Computed values

r²SCANh run on orthorhombic calcium lead oxide Ca3Pb2O7 [Cmc21, orthorhombic] (remark: without LO-TO splitting) finished: highest Γ-point phonon frequency = 614 cm-1
DFT-r2SCAN run on orthorhombic ordered CdTe0.75Se0.25(010) slab [Pmm2, orthorhombic] finished: γ_surf = 0.3 J/m2
DFT-r2SCAN run on rhombohedral barium zirconium oxide Ba4ZrO6 [R-3c, rhombohedral] finished: theoretical density = 6.05 g cm⁻³, energy above the convex hull of competing phases = 53 meV/atom, energy of cohesion = 5.91 eV/atom
DFT-r2SCAN run on tetragonal intermetallic Nb8V(109) slab [I4/mmm, tetragonal] finished: γ_surf = 2.2 J/m2
DFT-r2SCAN run on orthorhombic aluminum fluoride [Cmcm, orthorhombic] finished: bulk modulus = 50 GPa [experimental value: AlF3 (R-3c): bulk modulus 53.06 GPa (powder, 295 K, diamond-anvil X-ray diffraction)]
DFT-r2SCAN run on hexagonal hafnium aluminum nitride Hf5Al3N [P63/mcm, hexagonal] finished: ΔE_f = -0.7 eV/atom
DFT-r2SCAN run on SrRh4Si3 [P4/mmm] finished: Fermi velocity (RMS average) = 5.84 10⁵ m/s, Drude plasma frequency for E ∥ a = 4.24 eV, plasma frequency ω_p along b = 4.24 eV, unscreened plasma frequency along c = 4.32 eV
rev-vdW-DF2 run on trigonal Zr3Te4S2 [P3m1, trigonal] finished: theoretical density = 5.69 g cm⁻³, energy above the convex hull of competing phases = 27 meV/atom, total DOS at the Fermi energy = 0.21 per eV per atom
DFT-r2SCAN run on trigonal scandium chromium oxide Sc4Cr2O9(01-12) slab [P-3c1, trigonal] finished: valence band maximum below the vacuum level = 4.4 eV
DFT-HSE06 run on cubic calcium pyrotantalate [Fd-3m, cubic] finished: calculated smallest direct band-gap energy E_g,dir = 3.85 eV, calculated band gap with SOC = 3.80 eV, theoretical density = 6.48 g cm⁻³, energy above the convex hull of competing phases = 14 meV/atom
DFT-r2SCAN run on hexagonal copper antimonide CuSb [P63/mmc, hexagonal] finished: ΔE_f = 0.0 eV/atom
DFT-HSE06 run on GaAl4Sb5 [R3m] finished: calculated energy band gap = 1.4 eV [experimental value: Al0.8Ga0.2Sb (alloy, F-43m): band gap 1.49 eV (300 K, cast ingot, p-type 8.6e17 to 2.8e18 cm-3, optical)]
DFT-r2SCAN run on monoclinic Zr4GeSb7(10-2) slab [Pm, monoclinic] finished: γ_surf = 1.0 J/m2
a learned potential, harmonic, on a structure that the potential relaxed and DFT didn't run on NiTaO3 [P-1] finished: lowest zone-center optical phonon frequency (MLIP, imaginary shown as negative) = 84 cm-1, highest Γ-point phonon frequency without LO-TO splitting (machine-learning potential) = 774 cm-1, minimum phonon frequency over cell-doubling q-points with a machine-learned interatomic potential (negative values denote imaginary frequencies) = 28 cm-1, largest imaginary phonon frequency from a machine-learning potential (given as negative, 0 if none) = 0 cm-1, maximum phonon frequency (machine-learning potential) = 793 cm-1, MLIP-predicted mean phonon wavenumber = 343 cm-1
r²SCANh run on orthorhombic lanthanum tantalum oxynitride [Fmmm, orthorhombic] finished: calculated energy band gap = 1.6 eV [experimental value: LaTaON2 (perovskite): optical gap 2.0 eV (powder, 298 K, diffuse reflectance onset)]
derived from AMSET without the carriers' screening of phonons (r²SCAN's bands fitted to HSE06's, with spin-orbit coupling), and from the phonons' Boltzmann equation (r²SCAN) run on orthorhombic LiGaTeS [Pna21, orthorhombic], temperature: 600, bands: hse06, carriers: electrons, doping: 19 finished: maximum n-type thermoelectric figure of merit at 600 K (κ_L scaled from 300 K) = 0.209
DFT-PBEsol run on BaCuBi [P63/mmc] finished: bulk modulus = 44 GPa
DFT-HSE06 run on tetragonal silver zinc aluminum selenide AgZn2AlSe4 [I-42m, tetragonal] finished: calculated smallest direct band-gap energy E_g,dir = 2.21 eV
DFT-HSE06 run on orthorhombic Mg3SeS2 [Immm, orthorhombic] finished: calculated smallest direct band-gap energy E_g,dir = 3.24 eV
DFT-r2SCAN run on Sr2Ca2Bi2O [I4/mmm] finished: ΔE_f = -1.8 eV/atom
DFT-r2SCAN run on tetragonal tricalcium aluminate [I4/mmm, tetragonal] finished: volume per atom = 11 Å^3/atom [experimental value: Ca3Al2O6 (Pm-3m): volume 13.43 Å³/atom (diffraction)]
r²SCAN+rVV10 run on tetragonal BiAlTeCl4(001) slab [I-4, tetragonal] finished: valence band maximum below the vacuum level = 6.8 eV
DFT-r2SCAN run on zinc gallate spinel, temperature: 300 finished: lattice contribution to the c-axis thermal conductivity at 300 K from Boltzmann transport theory at the r2SCAN level = 23.80 W/m·K [experimental value: thermal conductivity 22.1 W/(m K) (spinel, single crystal, 298 K)]
DFT-r2SCAN run on Y5Pd2Al3 [Cmcm] finished: r2SCAN plasma frequency = 2.09 eV, r2SCAN square-wire resistivity ρ (w = 8 nm, T = 300 K) = 123.2 μΩ cm, r2SCAN electron-phonon resistivity at 77 K in the Ziman approximation = 24.30 μΩ cm, electron momentum relaxation time at 300 K (Drude model) = 8.78 fs, phonon-limited temperature coefficient of resistivity α (r2SCAN, 300 K) = 0.353 % per K, resistivity anisotropy ρ_max/ρ_min (r2SCAN) = 1.81